According to DFT (r2SCAN), AlNbO4 (F-43m) has a mean electron effective mass of 2.38 electron masses.
According to hybrid DFT (HSE06), BaHOBr (P63mc) has a calculated band gap of 5.81 eV.
At the MACE-MPA-0 (machine-learned potential) level, BaSrCa$_2$Bi$_2$O (#107) shows a lowest optical phonon at the zone centre (negative if imaginary) of 50.71 cm⁻¹.
At the DFT-PBEsol level, YAgS$_2$ (#156) shows a bulk modulus of 73 GPa.
According to Stillinger-Weber (force field), Cd$_5$ZnSe$_3$STe$_2$ (#8) has a bulk modulus of 54 GPa.
At the PBEsol+DMFT level, Rb$_2$VCl$_3$F (#71) (+0.8% uniaxial strain along [001]) (remark: not the ground state) shows a calculated band gap of 3.59 eV.
At the PBEsol+DMFT level, TaMoInC (#164) shows a largest lasting moment of a d shell in the paramagnet of 0.096 μB, a largest instantaneous moment of a d shell of 1.753 μB and a mass enhancement of the quasiparticles of 1.053.
At the HISS level, AlB$_4$P$_4$Sb (#82) shows a calculated smallest direct gap of 2.757 eV.
Experiment gives unstrained SiC (6H, P63mc) an electronic permittivity of 6.52. Experiment gives unstrained SiC (α, 6H, P63mc) a refractive index of 2.67. At the DFT-PBEsol level, 6H-SiC (+0.5% biaxial strain in the (10-10) plane) shows a lowest optical phonon at the zone centre (negative if imaginary) of 138.8 cm⁻¹, a mean electronic relative permittivity of 7.206 and a long-wavelength refractive index (mean over directions) of 2.684.
At the SevenNet-0 (machine-learned potential) level, BiSbO$_3$ (#33) (-1.5% uniaxial strain along [100]) shows a volume of 18.3 Å³ per atom.
According to SOGGA, ZrTaAu8 (Cmmm) has a formation energy of -0.16 eV per atom.
At the TASK level, PbB$_2$Se$_3$S (#5) shows a calculated band gap of 2.76 eV.
According to r2SCAN+rVV10, Au$_2$SnSb (#166) (+0.75% biaxial strain in the (11-20) plane) has a density of states within about 0.2 eV of the Fermi level of 0.441 states/eV per atom, a mean Fermi velocity of 10.41 10⁵ m/s, an energy relative to the unstrained cell of 0.800 meV/atom and a mean in-plane stress, positive in tension of 0.721 GPa.
At the PET-OMat-S (machine-learned potential) level, Be$_2$CdZn$_3$Te$_6$ (#156) (+3% shear strain between [1-100] and [11-20]) shows an energy relative to the unstrained cell of 1.789 meV/atom and a shear stress of 0.691 GPa.
According to RPA@r2SCAN, Li2AlO2F (P-3m1) has a formation energy of -3.09 eV per atom.
In experiments on unstrained Ag2CdGeS4 (Pna21), the optical gap is 2.32 eV (at an unstated temperature, by diffuse reflectance spectroscopy). According to DFT (r2SCAN), Ag2CdGeS4 (I-42m) (+1% uniaxial strain along [100]) has a calculated smallest direct gap of 0.926 eV.